Calculated properties

crystal & symmetry & case & theory & result & measured \\
\hline
orthorhombic Au$_2$AgSn intermetallic & Amm2, No. 38 & under uniaxial strain of +3% in the [001] direction & GGA-PBEsol & lattice constant a 4.717 Å; lattice constant b 5.839 Å; lattice constant c 10.73 Å; density 13.94 g/cm³; mean distance to the nearest neighbour 2.898 Å; shortest distance from Au to its first shell of neighbours 2.887 Å & - \\
orthorhombic ZnSnPAs & I2$_1$2$_1$2$_1$, No. 24 & under uniaxial strain of +1.5% in the [001] direction & GGA-PBEsol & lattice constant a 5.681 Å; lattice constant b 5.710 Å; lattice constant c 11.69 Å; density 5.079 g/cm³; mean distance to the nearest neighbour 2.432 Å; shortest distance from As to its first shell of neighbours 2.454 Å & - \\
orthorhombic VNbS$_4$ (vanadium niobium sulfide) & Cmmm, No. 65 & - & GGA-PBEsol & lattice constant a 8.217 Å; lattice constant b 8.279 Å; lattice constant c 3.216 Å; density 4.131 g/cm³; mean distance to the nearest neighbour 2.331 Å; shortest distance from Nb to its first shell of neighbours 2.399 Å & - \\
VO2(B) & C2/m & - & GGA-PBE & lattice constant a 12.00 Å; lattice constant b 3.712 Å; lattice constant c 6.437 Å; density 4.018 g/cm³; mean distance to the nearest neighbour 1.811 Å; β of the conventional cell 107.0 ° & a = 12.03, b = 3.69, c = 6.42 Å (powder, on the paper's own axes), density = 4.05 g/cm³ (VO2(B)) \\
trigonal Ge$_3$Si$_2$C$_3$ & P3m1, No. 156 & - & GGA-PBEsol & lattice constant a 3.376 Å; lattice constant c 11.63 Å; density 4.486 g/cm³; mean distance to the nearest neighbour 1.993 Å & - \\
tetragonal Ba$_2$TiSnO$_6$ (barium titanium tin oxide) & P4/mmm, No. 123 & under uniaxial strain of +1.5% in the [110] direction & r²SCAN & lattice constant a 4.100 Å; lattice constant c 8.081 Å; density 6.569 g/cm³; mean distance to the nearest neighbour 2.177 Å; shortest distance from Ti to its first shell of neighbours 1.949 Å; longest distance from Ti to its first shell of neighbours 2.050 Å & - \\
SrAl2HfO6 & Imm2 & at 3 GPa & GGA-PBE & lattice constant a 5.341 Å; lattice constant b 7.454 Å; lattice constant c 5.230 Å; density 6.636 g/cm³; mean distance to the nearest neighbour 1.961 Å; mean distance from the Hf site to its 5 nearest neighbours 2.109 Å & - \\
trigonal LuInGa$_2$O$_6$ (lutetium indium gallium oxide) & P$\bar{3}$m1, No. 164 & under biaxial strain of -1% in the (0001) plane & GGA-PBEsol & lattice constant a 3.339 Å; lattice constant c 11.95 Å; density 7.562 g/cm³; mean distance to the nearest neighbour 1.988 Å; shortest distance from Lu to its first shell of neighbours 2.186 Å; longest distance from Lu to its first shell of neighbours 2.186 Å & - \\